Simulation summary

When Cr4P3 (space group C2/m) is calculated with DFT (r2SCAN), the volume is 13.8 Å³ per atom.

When CaRuIrGa2 (space group P4/nmm) is calculated with DFT (r2SCAN), the volume is 18.1 Å³ per atom.

We ran DFT (r2SCAN) on PbHg4F10 (space group I4/m) and found that its volume is 14.8 Å³ per atom.

We ran DFT (r2SCAN) on Dy2CoSi2 (space group C2/m, #12) and found that its volume is 18.7 Å³ per atom. Experiment gives Dy2CoSi2 (C2/m) a volume of 18.75 Å³/atom (diffraction).

When Fr2Mg3F8 (space group C2/m) is calculated with DFT (r2SCAN), the volume is 17.6 Å³ per atom.

When Na2NiTeO6 (space group P-31c, #163) is calculated with r2SCAN+U, the volume is 11.6 Å³ per atom.

We ran r2SCAN+rVV10 on Au(HF2)F4 (space group C2, #5) and found that its volume is 11.6 Å³ per atom.

When RbAg(NO3)2 (space group P2_1/c, #14) is calculated with DFT (r2SCAN), the volume is 14.6 Å³ per atom. As measured, it has a volume of 14.74 Å³/atom (diffraction).

We ran DFT (r2SCAN) on CaAg5Ga7 (space group Imm2, #44) and found that its volume is 18.2 Å³ per atom.

We ran DFT (r2SCAN) on La4O4(PO4)Cl (space group Pmn2_1, #31) and found that its volume is 16.5 Å³ per atom. Experimentally, La4O4(PO4)Cl (P21/c) has a volume of 16.68 Å³/atom (293 K, diffraction).

When C3H10ClN3S (space group P-1, #2) is calculated with r2SCAN+rVV10, the volume is 9.7 Å³ per atom. When it is measured, the volume is 10.10 Å³/atom (293 K, diffraction).

When MoMn2GaN (space group P4/mmm, #123) is calculated with DFT (r2SCAN), the volume is 12.7 Å³ per atom.

We ran r2SCAN+rVV10 on Cs4HBrCl2 (space group P2/m, #10) and found that its volume is 41.3 Å³ per atom.

We ran DFT (r2SCAN) on NdPuZn2Sb2O2 (space group P4mm, #99) and found that its volume is 20.6 Å³ per atom.

When Fe2PaTiO6 (space group P1) is calculated with r2SCAN+U, the volume is 12.1 Å³ per atom.

We ran r2SCAN+rVV10 on La3Mg2Bi6 (space group C2/m, #12) and found that its volume is 31.8 Å³ per atom.

When Ca5Mg4Rh4 (space group I4/m) is calculated with DFT (r2SCAN), the volume is 22.2 Å³ per atom.

When LaCoAl4Si2 (space group P4/mmm) is calculated with DFT (r2SCAN), the volume is 17.4 Å³ per atom.

We ran r2SCAN+rVV10 on BaAgN (space group C2/m, #12) and found that its volume is 23.3 Å³ per atom.

We ran r2SCAN+rVV10 on Rb3TlAu6Se5 (space group P31m) and found that its volume is 30.2 Å³ per atom.

When CoGeAsO6 (space group C2/c) is calculated with r2SCAN+U, the volume is 9.6 Å³ per atom.

When YRuB (space group P-6m2, #187) is calculated with DFT (r2SCAN), the volume is 16.2 Å³ per atom.

When MnSn2(BO3)2 (space group C2/m, #12) is calculated with r2SCAN+U+rVV10, the volume is 13.2 Å³ per atom.

We ran DFT (r2SCAN) on LaMg4 (space group I4/m, #87) and found that its volume is 26.3 Å³ per atom.

We ran DFT (r2SCAN) on Mg8AgAu2 (space group C2/m, #12) and found that its volume is 20.9 Å³ per atom.

We ran DFT (r2SCAN) on SrRh2F11 (space group I4/mcm) and found that its volume is 15.2 Å³ per atom.

When LaMgCu2Ga2 (space group P-3m1, #164) is calculated with DFT (r2SCAN), the volume is 18.8 Å³ per atom.

When Ti4CoRh (space group P4/mmm, #123) is calculated with DFT (r2SCAN), the volume is 14.8 Å³ per atom.

We ran DFT (r2SCAN) on Cu2TiS3 (space group Cc, #9) and found that its volume is 18.6 Å³ per atom.

When Ta2V3Al (space group R-3m, #166) is calculated with DFT (r2SCAN), the volume is 15.1 Å³ per atom.

When La3GeTe2 (space group C2/c, #15) is calculated with r2SCAN+rVV10, the volume is 32.9 Å³ per atom.

When V6ZnGa (space group Amm2, #38) is calculated with DFT (r2SCAN), the volume is 13.5 Å³ per atom.